First-principles data

Crystal	Space group	Case	Theory	Computed smallest direct gap [eV]	experiment
PbSn2Te3	Immm	(010) surface, 15.9 Å film	PBEsol	0.378	-
V2O5	P21/c	-	sX-LDA	3.528	V2O5 (Pmmn): smallest direct gap 2.3 eV (powder, diffuse reflectance)